DFT results

Experiment gives unstrained InN (P63mc) a volume of 15.39 Å³/atom (diffraction).
Q: What does GFN1-xTB (tight binding) give for wurtzite indium nitride (+3% biaxial strain in the (10-10) plane)?
A: The volume is 18.0 Å³/atom.